HfPdNi2Ge2 (P4mm), +3% biaxial strain in the (001) plane, other dimensions held / r2SCAN meta-GGA (remark: doubtful) / free-carrier plasma energy in the c direction 2.719 eV
rhombohedral Ba₂SrMn₂O₈ (R-3m, #166) / LDA+U / maximum local spin moment 1.752 μB
Mg4YSc3Ir2 (Amm2) / r2SCAN+SOC / atomic volume 21.6 A^3/atom
rhombohedral Y₂TeH₄ (R-3m, #166) / DFT (PBEsol) (remark: doubtful) / static k value 17.9
monoclinic LiAl₂S₃I (Cm, #8) / optB88-vdW (remark: doubtful) / reciprocal of the direction-averaged inverse hole effective mass 0.738 mₑ
rhombohedral Ba₂NiLi (R3m, #160) / PET-OMat-S (machine-learned potential) / stiffness matrix element C11 29.18 GPa / stiffness matrix element C12 13.14 GPa / stiffness matrix element C13 5.75 GPa / stiffness matrix element C33 2.89 GPa / stiffness matrix element C44 -6.46 GPa
TiNbSi4 (P-1) / HSE06 hybrid DFT / atomic volume 14.4 A^3/atom
cubic N₂H₈AtCl (F-43m, #216), at 3 GPa / HSE06 hybrid DFT / computed lowest direct band-gap energy E_dir 5.121 eV
monoclinic TiMoReS₆ (Cm, #8), at 3 GPa / PBEsol+DMFT / long-time d-shell moment in the paramagnet (maximum over sites) 0.106 μB / largest unscreened (instantaneous) d-shell local moment 1.738 μB / quasiparticle mass enhancement 1.112
GaAl2BN4 (I-42m) / r2SCAN meta-GGA / lattice parameter a 4.245 angstrom / lattice constant c 8.304 angstrom / mass per unit volume 4.228 g/cm³ / mean NN distance 1.726 angstrom / shortest B–neighbor distance in the first coordination shell 1.618 angstrom / longest B–X distance (X = first-shell neighbor) 1.618 angstrom
orthorhombic Cu₂SiS₂Te (Imm2, #44), at 16 GPa / PET-OMat-S+D3(BJ) (machine-learned potential) / atomic volume 17.0 A^3/atom
zincblende SiGe, sheared by +2.4% between the [001] and [110] axes / HSE06 hybrid DFT / computed lowest direct band-gap energy E_dir 2.433 eV / elastic strain energy 2.967 meV/atom / tangential stress 1.864 GPa
K2InGaS4 (I-4) / HLE17 / reciprocal of the direction-averaged inverse hole effective mass 1.159 mₑ
rhombohedral Zr₃N₂ (R-3c, #167) / r2SCAN+D3(BJ) / E_f -1.65 eV/atom
tetragonal NiAu₃ (P4/mmm, #123), (001) plane strained biaxially by -4.5%, remaining dimensions unchanged / MACE-MPA-0 (machine-learned potential) (remark: without LO-TO splitting) / highest-frequency Γ mode without LO–TO splitting 238 cm-1
beta-TeO₃ / AM05+SOC / atomic volume 11.8 A^3/atom; vs expt.: volume = 11.35 Å³/atom (diffraction)
Cu3Au-type NbIr₃ / SCAN / atomic volume 14.3 A^3/atom; vs expt.: volume = 14.72 Å³/atom (diffraction)
tetragonal W₃VGeSi₇ (P4mm, #99) / PET-MAD-S 1.6 (machine-learned potential) / bulk elastic modulus 193 GPa
orthorhombic NbPt₃ (Fmmm, #69) / BEEF-vdW / N(E) within ~0.4 eV of EF 0.586 states/eV per atom
monoclinic LaAlTe₂ (Pm, #6), [001] axis strained uniaxially by -2.4% / r2SCAN+SOC / atomic volume 29.4 A^3/atom
cubic ZrRh₃B (Pm-3m, #221) / r2SCAN meta-GGA / atomic volume 13.9 A^3/atom
Ta4NiCo (I422), +0.5% uniaxial strain along [001] / DFT-LDA / atomic volume 14.9 A^3/atom
monoclinic Ag₂In₂Te₃Se (C2, #5) / HSE06 hybrid DFT / reciprocal of the direction-averaged inverse hole effective mass 0.206 mₑ / mixing energy relative to AgInTe₂ and AgInSe₂ in the I-42d structure 6.643 meV/atom
dolomite-type BaB₂SnO₆, (0001) plane strained biaxially by -1.5%, remaining dimensions unchanged / HISS+SOC / computed lowest direct band-gap energy E_dir 7.328 eV